ZrTa3Si2Ge2Te4 [Fmm2] / HSE06+D3(BJ) / volume: 20 Å³ per atom
Al3P2As [P3m1], +2.25% (0001) biaxial strain / GFN1-xTB (tight binding) / volume: 22 Å³ per atom
CaNiRuGe2 [I-4m2] / LDA / volume: 16 Å³ per atom
YCuOSe [P4/nmm], external pressure of 2.5 GPa / PBEsol / volume: 15 Å³ per atom
Fe2Si [P-3m1], +1% (0001) biaxial strain / PBEsol / volume: 11 Å³ per atom
VFeSb [F-43m], external pressure of 2.5 GPa / LDA / volume: 15 Å³ per atom
MgScIrCu [F-43m] / HSE12s / volume: 16 Å³ per atom
Ca2GeO4 [Ama2] / r2SCAN / volume: 13 Å³ per atom; vs experiment: Ca2GeO4 (Pnma): volume = 14.46 Å³/atom (295 K, diffraction)
CN6O [Pnma] / r2SCAN+D3(BJ) / volume: 13 Å³ per atom; vs experiment: volume = 13.58 Å³/atom (150 K, diffraction)
D1a MoNi4 / HSE06 / volume: 11 Å³ per atom; vs experiment: volume = 11.66 Å³/atom (diffraction)
Zn2AlIn3O8 [R-3m] / r2SCAN / volume: 12 Å³ per atom
CsKPdGe2 [P-6m2] / B3LYP / volume: 46 Å³ per atom